First-principles data

formula; symmetry; case; experiment; theory; remark; result
monoclinic BrI2; No. 5; +1% uniaxial strain along [100]; -; rev-vdW-DF2; -; volume per atom 39.3 Å³ per atom
tetragonal Al5Co4W; No. 123; -; -; vdW-DF3-opt1; -; N(E) within ~0.2 eV of EF 0.517 states/eV per atom
orthorhombic AlB2Fe2; No. 65; spins parallel; AlB2Fe2 (Cmmm): band gap 0 eV (metallic, no gap); MS-B86bl; -; calculated bandgap 0.00 eV
Os4O5; Cmcm; on the lattice of Fe4O5; -; DFT (PBEsol); -; N(E) within ~0.4 eV of EF 0.735 states/eV per atom
orthorhombic O3RuSr; No. 74; +2% biaxial strain in the (010) plane; unstrained O3RuSr (perovskite, Pnma): ordered moment 1.4 μB (for Ru, neutron diffraction); vdW-DF-C09; -; "N(E) within ~0.2 eV of EF 0.527 states/eV per atom; spin polarization near the Fermi level -17.14 %; highest spin magnetic moment among all atomic sites 1.195 μ_B"
orthorhombic CoFe2Ni3Pt2; No. 47; at 4 GPa; -; DFT (r2SCAN); -; magnetic moment per atom 1.41 μB per atom
monoclinic CdCs4Ge2Mg; No. 12; -; -; PBEsol0; -; calculated bandgap 1.24 eV
Rb2SnCl4I2; I4/mmm; -; -; DFT (r2SCAN); -; formation energy from the elements -1.53 eV atom⁻¹
cubic W; No. 227; +1.5% biaxial strain in the (001) plane; -; r²SCAN+rVV10; -; N(E) within ~0.2 eV of EF 1.274 states/eV per atom
Fe2Ni; Immm; -; -; MEAM (force field); doubtful: it relaxed to a cell whose proportions differ from the given one's by over 8%; volume per atom 11.6 Å³ per atom
orthorhombic Mn3NiPt4; No. 65; +1.2% uniaxial strain along [100]; -; MACE-MPA-0 (machine-learned potential); -; volume per atom 14.6 Å³ per atom
monoclinic C3Si7; No. 8; -; -; DFT (r2SCAN); -; volume per atom 13.6 Å³ per atom
orthorhombic Cd5FeZr6; No. 71; at 2 GPa; -; r²SCAN+SOC; -; volume per atom 20.2 Å³ per atom
monoclinic HfS5SeSn2; No. 8; at 1.5 GPa; -; r²SCAN+rVV10; -; mh* (harmonic average over directions) 0.622 m_e
trigonal HfMgN2; No. 156; -; -; DFT-LDA; -; volume per atom 12.0 Å³ per atom
CaPtS3; P63/mmc; -; -; SCAN; doubtful: it includes the strain energy of another functional's geometry; formation energy from the elements -0.94 eV atom⁻¹